{"compound": "tetragonal Ge3SnTe4", "space_group": "I-42m", "method": "DFT (LDA)", "volume [Å³ per atom]": 28.7}
{"compound": "bromellite (beryllia)", "system": "at 6 GPa", "method": "DFT (r2SCAN)", "volume [Å³ per atom]": 6.7, "lab value": "BeO (P63mc) at ambient pressure: volume 6.90 Å³/atom (diffraction)"}